DFT results

| Crystal | Space group | System | Functional | Remark | Result | lab value |
|---|---|---|---|---|---|---|
| Hg3ZnS2Te2 | Amm2 | - | PET-MAD-S 1.6+D3(BJ) (machine-learned potential) | - | bulk modulus B 51 GPa | - |
| ScSi2 (scandium disilicide) | Cmcm | - | HSEsol | - | volume per atom 16.2 Å^3/atom | ScSi2 (P6/mmm): volume 14.97 Å³/atom (diffraction) |
| HfScCu | P4/mmm | - | HSE | doubtful: the average over energy may be far from the value at the Fermi level itself, and can even change the other way | density of electronic states g(E) within roughly 0.2 eV on either side of the Fermi level 1.024 states/eV per atom | - |
| Ca4PSbBr2 | P2/m | - | GGA-PBEsol | - | S-wave velocity of the polycrystalline material 2.327 km/s; θD from elastic constants 252.2 K | - |
| Hf4BN3 | Pm-3m | - | GGA-PBEsol | - | bulk modulus B 261 GPa | - |
| Sn4S3Te | C2/m | - | GGA-PBEsol | - | calculated band gap Eg 0.00 eV | - |
| Zr4AgGa | I422 | - | r²SCAN | - | density of electronic states g(E) within roughly 0.2 eV on either side of the Fermi level 1.028 states/eV per atom | - |
| LaIrAl | P-62m | - | SevenNet-0 (machine-learned potential) | - | E_form -0.85 eV/atom | - |
| CrNb2CN2 | Immm | +3% biaxial strain in the (010) plane | HSE | - | density of electronic states g(E) within roughly 0.4 eV on either side of the Fermi level 0.309 states/eV per atom; highest spin moment of any atom 2.602 Bohr magnetons; strain energy per atom 34.42 meV/atom; mean in-plane normal stress in the tension-positive convention 16.47 GPa | - |
| BaCuGaSi2 | I-4m2 | - | HISS | - | volume per atom 19.7 Å^3/atom | - |
| K2FeGeTe4 | I-42m | +0.5% uniaxial strain along [001] | r²SCAN | - | volume per atom 33.0 Å^3/atom | - |
| Lu4SnC2Sb | P-6m2 | - | GGA-PBEsol | - | bulk modulus B 95 GPa | - |
| CaIrAs | P-6m2 | - | GGA-PBEsol | - | frequency of the lowest Γ-point optical mode (negative values denote imaginary frequencies) 104.2 cm⁻¹ | - |
| full-Heusler MnCo2Al | - | - | vdW-DF2 | - | density of electronic states g(E) within roughly 0.2 eV on either side of the Fermi level 0.584 states/eV per atom; mean Fermi speed 1.620 10⁵ m/s; spin polarization P close to the Fermi level 80.29 %; highest spin moment of any atom 2.627 Bohr magnetons | - |
| Pb7Sn3 | C2/m | - | PET-OMAD-S (machine-learned potential) | without LO-TO splitting | highest Γ-point phonon frequency 78 cm⁻¹ | - |
| Hg4SSeTe2 | Amm2 | - | Stillinger-Weber (force field) | without LO-TO splitting | highest Γ-point phonon frequency 324 cm⁻¹ | - |
| Pt2B | Pnnm | - | WC | - | density of electronic states g(E) within roughly 0.4 eV on either side of the Fermi level 0.313 states/eV per atom | - |
| α-gallium oxide | R-3c | -3.6% biaxial strain in the (10-10) plane, other dimensions held | r2SCAN+D3(BJ)-ATM | - | one-third of the trace of the high-frequency dielectric tensor 3.838; long-wavelength refractive index n∞ averaged over polarisation directions 1.959 | Ga2O3 (R-3c): refractive index 2.01 (film, 269 nm, at 633 nm, spectroscopic ellipsometry); unstrained Ga2O3 (α, corundum, R-3c): electronic permittivity 3.69 |
| Zr3AuAl3Si2 | P-62m | - | PET-OMat-S (machine-learned potential) | - | volume per atom 17.5 Å^3/atom | - |
| W3VN4 | P3m1 | - | PET-OMat-S (machine-learned potential) | - | volume per atom 11.6 Å^3/atom | - |
| ilmenite MnIrO3 | - | - | GGA-PBEsol | not the ground state | volume per atom 10.5 Å^3/atom | - |
| MgCdSi2P4 | I-4 | - | DFT-LDA | - | harmonic average of the effective mass of holes over crystal directions 0.347 m_e | - |
| RbCuO2 | Cmcm | - | DD-r2SCANH | - | calculated band gap Eg 4.39 eV | - |
| W3V2C5 | P-6m2 | - | r²SCAN | - | phonon contribution to the basal-plane electrical resistivity at 300 K 43.15 μΩ cm; phonon contribution to the c-axis resistivity at 300 K 545.6 μΩ cm; electron-phonon coupling constant λ 0.695; electronic MFP λe (T = 300 K) 2.629 nm | - |